[DFT (r2SCAN)] AgAlSiO4 (space group I-4): volume per atom = 13.6 Å3/atom
[evGW0@r2SCAN] SiO2 (space group P1): theoretical minimum vertical band gap = 9.633 eV; vs observed: SiO2 (P42/mnm): optical gap = 8.75 eV (single crystal, 290 K, optical absorption threshold)
[DFT (r2SCAN)] MoAu5 (space group P-62m): lattice constant a = 4.948 Å, cell length c = 4.869 Å, mass density = 17.38 g/cm3, average nearest-neighbor distance ⟨dNN⟩ = 2.809 Å, shortest Au–X distance (X in the first shell) = 2.761 Å, longest Au bond length in the first coordination shell = 2.957 Å
[DFT (r2SCAN)] HfZr2N (space group Cmmm): theoretical energy gap = 0.00 eV
[PET-OMAD-S (machine-learned potential)] Li3AgY4Se8 (space group P-3m1) (remark: without LO-TO splitting): highest phonon wavenumber at q = 0 (without LO–TO splitting) = 327 cm-1
[TPSSh] CrTeBr (space group C2/m): magnetic moment per atom = 1.00 μB/atom
[DFT (r2SCAN)] CrRuP (space group Pnma), at 7.5 GPa: lattice constant a = 6.074 Å, lattice parameter b = 3.729 Å, cell length c = 6.831 Å, mass density = 7.902 g/cm3, average nearest-neighbor distance ⟨dNN⟩ = 2.344 Å, shortest P–X distance (X in the first shell) = 2.264 Å
[r2SCAN-L] ZrTa2SiC4 (space group R3m): DOS within ~0.2 eV of EF = 0.202 states/eV per atom
[DFT-LDA] Ti5MoRh4 (space group P4/mmm): DOS within ~0.2 eV of EF = 0.897 states/eV per atom
[PET-MAD-S 1.6 (machine-learned potential)] CaSb4 (space group P21/c): bulk modulus B0 = 30 GPa
[DFT (r2SCAN)] ordered Sn0.5Si0.5P (space group I-42d): mass density = 3.998 g/cm3, average nearest-neighbor distance ⟨dNN⟩ = 2.400 Å, lattice constant a = 6.549 Å, cell length c = 8.087 Å, mean bond length between the Sn site and its 4 nearest neighbours = 2.857 Å
[SevenNet-0 (machine-learned potential)] ordered CdS0.5Se0.5 (space group R-3m): volume per atom = 22.3 Å3/atom
[PET-OMat-S (machine-learned potential)] Fe5CoNi6 (space group Immm): G_VRH = 85.06 GPa, Hill-averaged Young's modulus = 219.6 GPa, isotropic Poisson ratio (VRH) = 0.291, polycrystalline longitudinal sound velocity = 5.800 km/s, polycrystalline shear wave velocity = 3.150 km/s, Debye temperature ΘD from the average sound velocity = 468.4 K
[mTASK] PtC2O4 (space group P21/c): median optical transition energy E_med = 8.650 eV
[MN15] beta-Mn2V2O7 (space group C2/m), -0.8% biaxial strain in the (001) plane: magnetic moment per atom = 0.91 μB/atom
[SevenNet-l3i5 (machine-learned potential)] ZrNH (space group P4/nmm): energy per atom referenced to the F-43m atomic arrangement = 102.2 meV per atom
[hybrid DFT (HSE06)] MgCu2SiSSe3 (space group P1), ordered P1 structure with 67% unlike-atom pairs: energy difference ΔE with respect to the Cm arrangement having 67% dissimilar-atom pairs = 7.564 meV per atom
[r2SCAN+D3(BJ)] Cu2TeBr6 (space group R-3): bulk modulus B0 = 18 GPa
[DFT (PBEsol)] PdIr3Ge2 (space group P-6m2): formation energy = -0.07 eV/atom
[SevenNet-0 (machine-learned potential)] BaIrF6 (space group R-3m): lowest zone-center optical phonon frequency (negative if imaginary) = -54.00 cm-1
[SOGGA] Ti4CoPd (space group P4/mmm): formation energy = -0.38 eV/atom
[DFT (r2SCAN)] ZrVNi2Si4 (space group P4mm): DOS within ~0.2 eV of EF = 0.402 states/eV per atom, spin polarization around the Fermi energy = 2.52 %, highest spin moment of any atom = 0.420 μ_B
[SevenNet-0 (machine-learned potential)] Nb2Co3Cu (space group R-3m): formation energy = -0.06 eV/atom
[DFT-LDA] PSb2Te4 (space group R-3m): lowest zone-center optical phonon frequency (negative if imaginary) = 46.29 cm-1